Simulation summary

With r2SCAN+rVV10, we obtain for La3Sb2Se [Immm] an elastic modulus c$_{44}$ of 21.3 GPa, an elastic modulus c$_{55}$ of 67.3 GPa and an elastic modulus c$_{66}$ of 22.4 GPa. Calculations on Ca$_2$MgZn$_6$ [P-3m1] with DFT (r2SCAN) yield a shortest Zn–Zn bond length of 2.57 Å, a closest Mg–Zn contact distance of 2.79 Å and a closest Ca–Zn contact distance of 3.16 Å. Calculations on RbK2PuBr6 [P21/c] with r2SCAN+U yield an E$_{form}$ of -2.01 eV per atom. Calculations on tetragonal perovskite O$_3$SnTi [P4mm] with DFT (r2SCAN) yield a linear pressure coefficient of E$_g$ of -58.8 meV/GPa, a computed dE_g/d ln V of 3.38 eV and a bulk modulus (K) of 57.4 GPa. In experiments on O3SnTi (R-3), the bulk modulus is 23 GPa (synchrotron powder diffraction in a diamond anvil cell to 19 GPa).